With r2SCAN+SOC, we obtain for Sn3Si4C3 [R3m] (+2% biaxial strain in the (0001) plane) a volume per atom of 18.5 Å³ per atom.
With rVV10, we obtain for PbGeCl2I2 [No. 2] an electron band mass of 0.45 m_e.
With PET-OMat-S (machine-learned potential), we obtain for AuCrSe2 [R3m] a lowest zone-centre optic mode frequency (negative when imaginary) of -34.81 cm-1.
With PET-OMAD-S (machine-learned potential), we obtain for YIn3GaN5 [R3m] a bulk modulus B0 of 131 GPa.
With rigid-ion Morse (force field), we obtain for Sr2SnO4 [Cmce] a volume per atom of 15.0 Å³ per atom.
With HISS+SOC, we obtain for antiperovskite Sr3PbO [Pm-3m] (-1% biaxial strain in the (110) plane) a ΔE vs. the undeformed cell of 2.144 meV per atom and a ⟨σ∥⟩ (tension positive) of -1.360 GPa.
With PBEsol, we obtain for KYS2 (potassium yttrium sulfide) [No. 166] (biaxially strained by -1% in the (11-20) plane) a low-frequency dielectric constant of 11.7.
Calculations on K2LaBiS4 (potassium lanthanum bismuth sulfide) [No. 10] with r²SCAN yield a volumetric mass density of 4.078 g/cm^3, a mean distance to the closest neighbouring atom of 2.958 Å, an a-axis length of 7.287 Å, a b-axis lattice constant of 4.215 Å, a cell length c of 7.739 Å and a lattice parameter β (conventional cell) of 108.3 degrees.
Calculations on HfZr2TiO8 (hafnium zirconium titanium oxide) [No. 6] with PBEsol yield an a-axis length of 6.344 Å, a b-axis lattice constant of 3.947 Å, a cell length c of 9.462 Å, a volumetric mass density of 3.763 g/cm^3, a mean distance to the closest neighbouring atom of 1.931 Å and a lattice parameter β (conventional cell) of 90.07 degrees.
With r²SCAN, we obtain for NiCoGeSi [No. 26] a volumetric mass density of 7.311 g/cm^3, a mean distance to the closest neighbouring atom of 2.284 Å, an a-axis length of 3.309 Å, a b-axis lattice constant of 5.796 Å, a cell length c of 5.172 Å and a mean distance d_avg of the 10 nearest atoms from the Co site of 2.497 Å.
With r²SCAN, we obtain for Cu2InGaS4 (copper indium gallium sulfide) [No. 82] a volume per atom of 19.9 Å³ per atom.
With PBEsol, we obtain for Ti4AgAl3 intermetallic [No. 47] a lowest zone-centre optic mode frequency (negative when imaginary) of 114.6 cm-1, an electron-phonon coupling parameter of 0.374 and a mean free path le of conduction electrons at 300 K of 4.056 nm.
Calculations on ferroelectric orthorhombic ZrO2 with PBEsol (remark: doubtful: two programs disagree under PBEsol) yield a volume per atom of 11.2 Å³ per atom. Experiment gives ZrO2 (Pca21) a volume of 11.28 Å³/atom (diffraction).
Calculations on ordered CaS0.75Se0.25 [No. 123] (pressure: 1.5 GPa) with LDA yield a volume per atom of 22.1 Å³ per atom.
Calculations on MnFe2Ru intermetallic [No. 139] with optPBE-vdW yield a formation energy of 0.11 eV atom⁻¹.
Calculations on Cu3AlNi2O6 (copper aluminum nickel oxide) [No. 12] with PBEsol (remark: doubtful: it relaxed to a cell whose proportions differ from the given one's by over 8%) yield a magnetization M of 0.17 Bohr magnetons per atom.
With DD-RSH-CAM, we obtain for YFI2 [No. 194] (biaxially strained by -1.5% in the (11-20) plane) a calculated minimum direct band gap of 4.343 eV.
With r²SCAN, we obtain for CaAl2Se4 [I422] (remark: doubtful) an orientationally averaged effective hole mass (harmonic average) of 1.007 m_e.
With HSE12, we obtain for LiCdPTe4 [I-4] a calculated minimum direct band gap of 2.214 eV.
Calculations on In2SSeTe [No. 11] (at the lattice parameters of Sb2SSeTe) with rVV10 yield a calculated minimum direct band gap of 0.291 eV.
Calculations on AgCuAlGaTe4 [I-4] with LDA yield a formation energy of -0.26 eV atom⁻¹.
With PBEsol, we obtain for Zn6S5Se [No. 157] a formation energy of -0.80 eV atom⁻¹.
With MACE-MPA-0 (machine-learned potential), we obtain for MgV4AlC2 (magnesium vanadium aluminum carbide) [No. 187] a volume per atom of 12.7 Å³ per atom.
With PBEsol, we obtain for VPt5 [Cmmm] a bulk modulus B0 of 280 GPa.